How well do first-principles methods describe SrAg2SiS4 (I-42m)?

Density
- calculated, r2SCAN+rVV10: 4.43 g/cm³
- calculated, PBE: 4.26 g/cm³
- calculated, HSE06: 4.3 g/cm³
- calculated, r2SCAN: 4.35 g/cm³
- lab: 4.379 g/cm³ (tetragonal, X-ray density)

Band gap
- calculated, r2SCAN: 1.16 eV
- calculated, G0W0 with spin-orbit coupling: 1.91 eV
- calculated, an optimally tuned hybrid with spin-orbit coupling: 2.24 eV
- calculated, TASK: 2.02 eV
- calculated, DD-r2SCANH with spin-orbit coupling: 2.23 eV
- calculated, HSE06: 1.74 eV
- calculated, DD-RSH-CAM with spin-orbit coupling: 2.27 eV
- calculated, PBE: 0.66 eV
- calculated, r2SCAN+rVV10: 1.13 eV
- lab: 2.08 eV (tetragonal Ag2BaGeS4 type, powder, diffuse reflectance)